Simulation summary

C5H12S4 in I-4 by rVV10 -> elastic constant C11 20.66 GPa, elastic constant C12 12.91 GPa, elastic constant C13 7.42 GPa, elastic constant C33 22.34 GPa, elastic constant C44 0.15 GPa
TiHfCr in Imma by HSE06 hybrid DFT -> energy of formation 0.49 eV per atom
Ni2AgS4 in No. 10, at 9 GPa by mTASK -> theoretical band gap 0.00 eV
Zr4Pt4SnGeSi2 in No. 6 by r2SCAN meta-GGA -> volume 19.8 Å³ per atom
Au2Ge3 in No. 194 by DFT-LDA -> density of states within about 0.2 eV of the Fermi level 0.438 states/eV per atom
Cu6ZnO8 in Fm-3m, -0.5% uniaxial strain along [111] by DFT-LDA -> density of states within about 0.4 eV of the Fermi level 0.471 states/eV per atom
TiSnPt2S8 in No. 12 by HSEsol -> theoretical smallest direct gap 1.411 eV
GdPdBi in F-43m by DFT (PBEsol) -> largest spin moment on one atom 6.808 μB
Na3NbS2Se2 in Cmm2, on the lattice of Ag3NbS2Se2 by vdW-DF-C09 -> theoretical band gap 2.08 eV
Hf2Cu2GeSiSb2 in No. 115 by r2SCAN meta-GGA -> energy of formation -0.33 eV per atom
La4Au3Ge in No. 25 by r2SCAN meta-GGA -> bulk modulus 67 GPa
PbMoF6 in No. 149, +1.5% uniaxial strain along [0001] by DFT-LDA -> net moment 0.25 μB per atom
Sr2HgAsSb in No. 36 by HSE06 hybrid DFT -> longest distance from Hg to its first shell of neighbours 3.006 Å
Li2ZnSiO4 (lithium zinc silicate) in No. 12 by MACE-MPA-0 (machine-learned potential) -> lowest optical phonon at the zone centre (negative if imaginary) 163.1 cm⁻¹
Zr3SnN in Cmcm, on the lattice of Ti3SnN by r2SCAN meta-GGA -> elastic Debye temperature 462.0 K
Sc2InGaO6 in No. 146, R3 order with 33% unlike pairs by TPSS (remark: doubtful: it includes the strain energy of another functional's geometry) -> energy of formation -2.60 eV per atom
ordered W0.5Mo0.5Se2 in No. 6 by GFN1-xTB (tight binding) (remark: doubtful: it relaxed to a cell whose proportions differ from the given one's by over 8%) -> energy relative to the P-6m2 order with 0% unlike pairs 4.843 meV/atom
Ca2VO3 in Immm by r2SCAN meta-GGA (remark: doubtful) -> hole mass (harmonic mean over directions) 4.998 m_e
C10H2F4O2Te in No. 2 by r2SCAN+rVV10 (remark: doubtful: it includes the strain energy of another functional's geometry) -> energy of formation -0.41 eV per atom
AlNbO4 (aluminum niobate) in No. 18, +1% biaxial strain in the (100) plane, other dimensions held by GW (G0W0@r2SCAN) -> theoretical band gap 3.85 eV
SnC (tin carbide) in No. 160 by r2SCANh -> theoretical smallest direct gap 1.538 eV
Sr3NbN3 in No. 63 by vdW-DF-cx -> energy of formation -1.28 eV per atom
brownmillerite Sr2In2O5 in No. 46, -1.6% biaxial strain in the (100) plane by DFT (PBEsol) -> volume 15.3 Å³ per atom [measured: unstrained Sr2In2O5 (Ima2): volume 15.46 Å³/atom (diffraction)]
Mg2BiPO6 in No. 63 by HSE06 hybrid DFT -> energy of formation -2.42 eV per atom
Au5Cd4 in No. 139 by r2SCAN meta-GGA -> volume 18.8 Å³ per atom
CsRbAg6Te4 in No. 12, +1.6% uniaxial strain along [001] by HSE06 hybrid DFT -> theoretical smallest direct gap 2.956 eV, energy relative to the unstrained cell 0.335 meV/atom, uniaxial stress, positive in tension 0.170 GPa
GeSi7 in Cm, -1.6% biaxial strain in the (010) plane by DFT (PBEsol) -> volume 20.0 Å³ per atom
MnTaMoIr in No. 215 by rVV10 -> net moment 0.74 μB per atom
Ga5P2AsSb2 in I-4m2 by DFT (PBEsol) -> theoretical band gap 0.27 eV
NiPtCu12 in No. 2 by DFT-LDA -> density of states within about 0.4 eV of the Fermi level 0.427 states/eV per atom
NaLiGeTeO6 in No. 146, on the lattice of NaLiTiTeO6 by DD-PBE0 -> theoretical band gap 6.04 eV
HfMn2Ni9 in P4/mmm by r2SCAN meta-GGA -> lattice constant a 3.612 Å, lattice constant c 10.76 Å, density 9.661 g/cm³, mean distance to the nearest neighbour 2.507 Å